Calculated properties

HgIn2S4 (I-4, tetragonal) was studied in PET-OMat-S (machine-learned potential) (remark: without LO-TO splitting), where its top zone-centre optical mode equals 302 cm⁻¹.

Within PET-OMAD-S (machine-learned potential), KLi3H8N4 (I-4) (remark: without LO-TO splitting) is found to have a top zone-centre optical mode of 3386 cm⁻¹.

A-type Lu2O3 (P-3m1) (+1.5% biaxial strain in the (0001) plane) was studied in PBE+D3 (remark: without LO-TO splitting), where its top zone-centre optical mode equals 505 cm⁻¹. Experimentally, unstrained Lu2O3 (Ia-3) has a highest zone-centre phonon of 612 cm⁻¹ (Raman).

4H-Ge (+2.4% biaxial strain in the (0001) plane) was studied in GFN1-xTB (tight binding) (remark: without LO-TO splitting), where its top zone-centre optical mode equals 222 cm⁻¹. When unstrained Ge (Fd-3m) is measured, the highest zone-centre phonon is 301 cm⁻¹ (Raman spectroscopy).

Ta2Si3C5 (P3m1, trigonal) was studied in MACE-MPA-0 (machine-learned potential) (remark: without LO-TO splitting), where its top zone-centre optical mode equals 782 cm⁻¹.

B1 CsBr (at 3 GPa) was studied in GGA-PBE (remark: without LO-TO splitting), where its top zone-centre optical mode equals 98 cm⁻¹. When CsBr (Pm-3m) at ambient pressure is measured, the highest zone-centre phonon is 76.39 cm⁻¹ (measured phonon dispersion).

Within GGA-PBE, GaAlSb2 (P-4m2, tetragonal) (+3% uniaxial strain along [110]) (remark: without LO-TO splitting) is found to have a top zone-centre optical mode of 309 cm⁻¹.

A two-dimensional structure of WMoS4 (on the lattice of WMoSe4) was studied in GGA-PBE (remark: without LO-TO splitting), where its top zone-centre optical mode equals 421 cm⁻¹.

Within GFN1-xTB (tight binding), Ge3SiC (R3m) (remark: without LO-TO splitting) is found to have a top zone-centre optical mode of 537 cm⁻¹.

galena (PbS) (Fm-3m) was studied in PET-MAD-S 1.6 (machine-learned potential) (remark: without LO-TO splitting), where its top zone-centre optical mode equals 72 cm⁻¹. When it is measured, the highest zone-centre phonon is 65.04 cm⁻¹ (300 K, zone-centre TO phonon).

HfZrSe4 (P-3m1, trigonal) (+2% biaxial strain in the (0001) plane, other dimensions held) was studied in PET-OMAD-S+D3(BJ) (machine-learned potential) (remark: without LO-TO splitting), where its top zone-centre optical mode equals 260 cm⁻¹.

HfSe (P-6m2) (on the lattice of HfS) was studied in SevenNet-0 (machine-learned potential) (remark: without LO-TO splitting), where its top zone-centre optical mode equals 238 cm⁻¹.

HfC (P63mc, hexagonal) (-1% biaxial strain in the (0001) plane) was studied in GGA-PBE (remark: without LO-TO splitting), where its top zone-centre optical mode equals 660 cm⁻¹.

Ag2TaNbO6 (P4/mmm, tetragonal) (on the lattice of K2TaNbO6) was studied in GGA-PBE (remark: without LO-TO splitting), where its top zone-centre optical mode equals 831 cm⁻¹.

Sr2ScBiO6 (P4/mmm, tetragonal) was studied in SevenNet-l3i5+D3(BJ) (machine-learned potential) (remark: without LO-TO splitting), where its top zone-centre optical mode equals 658 cm⁻¹.

Within LDA, Ge2Si (I-4m2, tetragonal) (+2% biaxial strain in the (001) plane) (remark: without LO-TO splitting) is found to have a top zone-centre optical mode of 388 cm⁻¹.